Simulation summary

Q: What does MACE-MPA-0 (machine-learned potential) give for AgSbSeTe (P3m1) (under biaxial strain of +1% in the (0001) plane)?
A: The volume is 27.4 Å3/atom.

Task: estimate the DFT-PBE result for potassium tetrafluoroaurate (KAuF4) (I4/mcm).
Answer: volume 18.6 Å3/atom
Experiment gives it a volume of 17.01 Å³/atom (diffraction).

Task: estimate the DFT-PBE result for STe2V2 (P3m1) (under biaxial strain of -2.4% in the (0001) plane).
Answer: ⟨σ∥⟩ (tension positive) -5.552 GPa

Task: estimate the DFT-PBEsol result for a two-dimensional (2D) nanosheet of gallium telluride (GaTe) (strained +1.5% along both in-plane axes) (remark: without LO-TO splitting).
Answer: highest phonon wavenumber at q = 0 (without LO–TO splitting) 278 cm-1

Q: What does DFT (LDA) give for potassium bifluoride (KHF2) (I4/mcm) (uniaxial strain ∥ [100]: +1.5%, transverse dimensions constant) (remark: doubtful)?
A: The harmonic average of the effective mass of holes over crystal directions is 4.482 m_0.

Q: What does PBEsol+D3 give for CdO2Sn (P4mm)?
A: The conduction-band effective mass is 0.35 m_0.

Q: What does PBE+U give for Ge2O4S2Zr (P1)?
A: The volume is 18.1 Å3/atom.

Q: What does PET-MAD-S 1.6 (machine-learned potential) give for AlGa2N4Sc (P-42m) (remark: without LO-TO splitting)?
A: The highest phonon wavenumber at q = 0 (without LO–TO splitting) is 719 cm-1.

Task: estimate the HSE06@PBE result for SSe3SnZr (P3m1) (under biaxial strain of +2% in the (0001) plane).
Answer: computed VBM–CBM gap 1.19 eV

Q: What does r²SCAN+D3(BJ) give for MoReS2Se2 (P-6m2)?
A: The N(E) within ~0.2 eV of EF is 0.475 states/eV per atom.

Task: estimate the EAM (force field) result for Co6FePt7 (P4/mmm).
Answer: bulk elastic modulus 232 GPa

Q: What does PET-OMAD-S (machine-learned potential) give for AuCu3In4 (P2/m)?
A: The volume is 19.3 Å3/atom.

Q: What does HSE06@PBE give for AlAsIn2P2 (P3m1) (under biaxial strain of -1.5% in the (0001) plane)?
A: The computed VBM–CBM gap is 1.58 eV.

Task: estimate the HSEsol result for stannite copper manganese tin sulfide (I-42m) (under biaxial strain of +1.5% in the (001) plane).
Answer: total magnetic moment per atom 0.62 μ_B/atom
Experimentally, unstrained Cu2MnSnS4 (I-42m) has a saturation moment per atom of 0.5875 μB (in a saturating field, 1.4 K, vibrating-sample magnetometry).

Task: estimate the DFT-PBE result for GaNi2Al (Fm-3m).
Answer: mass density 7.261 g cm⁻³, ⟨dNN⟩ 2.515 Å, unit-cell edge length a 5.807 Å and mean Ga-site bond distance (CN = 8) 2.515 Å

Q: What does DFT (LDA) give for fluorite TiO2 (Fm-3m)?
A: The formation energy is -3.24 eV/atom.
In experiments on TiO2 (phase not stated), the formation enthalpy is -944.7 kJ/mol, or -3.264 eV/atom (298 K).

Task: estimate the DFT-PBE result for Nb2WCN2 (Amm2).
Answer: volume 10.8 Å3/atom

Q: What does HSEsol give for SbScSe2Te (R3m) (uniaxial strain ∥ [1-100]: +2.25%, transverse dimensions constant)?
A: The computed VBM–CBM gap is 0.77 eV.

Q: What does GFN1-xTB (tight binding) give for SnSi2Ge3 (Cm) (Imm2 order)?
A: The volume is 24.4 Å3/atom.

Q: What does PBE0@PBE give for orthorhombic germanium monosulfide (+3% biaxial strain in (100), no Poisson relaxation)?
A: The computed VBM–CBM gap is 2.60 eV.
Measurements on unstrained GeS (Pnma) find a band gap of 1.7 eV (approximate value).

Q: What does mBJ give for laffittite (AgAsHgS3) (under biaxial strain of +0.5% in the (001) plane)?
A: The harmonic average of the effective mass of holes over crystal directions is 1.356 m_0.

Task: estimate the PBE+D3(BJ) result for Mo2S7SeV2 (Pm) (-1% strain applied along the [001] axis).
Answer: volume 17.0 Å3/atom

Q: What does DFT-PBEsol give for ZrWVC3 (P3m1)?
A: The N(E) within ~0.2 eV of EF is 0.469 states/eV per atom.

Q: What does DFT-PBEsol give for Co3Fe3PtW (P-4m2)?
A: The N(E) within ~0.2 eV of EF is 0.967 states/eV per atom, the degree of spin polarisation around EF is -29.27 % and the maximum site-projected spin moment is 2.344 μ_B.

Q: What does DFT-PBE give for a sheet of SnZr2S6?
A: The ⟨dNN⟩ is 2.583 Å, the geometric thickness (center to center of the outermost atoms) is 2.926 Å, the unit-cell edge length a is 6.398 Å and the mean Zr-site bond distance (CN = 6) is 2.582 Å.

Q: What does MS2 give for wurtzite aluminum nitride (under biaxial strain of -0.5% in the (10-10) plane)?
A: The harmonic average of the effective mass of holes over crystal directions is 0.651 m_0.

Q: What does DFT-PBE give for Ge9Si6Sn (P3m1) (under biaxial strain of +1.2% in the (0001) plane)?
A: The unit-cell edge length a is 4.072 Å, the unit cell dimension c is 26.35 Å, the mass density is 4.129 g cm⁻³, the ⟨dNN⟩ is 2.459 Å, the shortest Sn–neighbor distance in the first coordination shell is 2.584 Å and the longest Sn bond length in the first coordination shell is 2.632 Å.

Task: estimate the DFT-PBEsol result for Co5Pd (R32) (-1% strain applied along the [1-100] axis).
Answer: unit-cell edge length a 4.339 Å, unit cell dimension c 12.18 Å, mass density 9.991 g cm⁻³, ⟨dNN⟩ 2.470 Å, shortest Co–neighbor distance in the first coordination shell 2.448 Å and longest Co bond length in the first coordination shell 2.550 Å

Task: estimate the DFT-PBE result for GePt3Si3Ti (Pm) (+2% strain applied along the [010] axis).
Answer: N(E) within ~0.2 eV of EF 0.539 states/eV per atom, strain energy Es 2.086 meV/atom and axial stress under uniaxial loading (tensile positive) 2.186 GPa

Q: What does DFT-PBEsol give for monoclinic AlGaO3 (C2/m) (-1.6% strain applied along the [100] axis)?
A: The volume is 10.0 Å3/atom.

Q: What does DFT-PBEsol give for Ge3Si5 (Pmm2) (+1% biaxial strain in the (001) plane)?
A: The computed minimum direct band gap is 0.322 eV.

Q: What does DFT (LDA) give for Al2N4ScY (Pmm2) (under biaxial strain of -3% in the (001) plane) (remark: doubtful)?
A: The conduction-band effective mass is 0.31 m_0.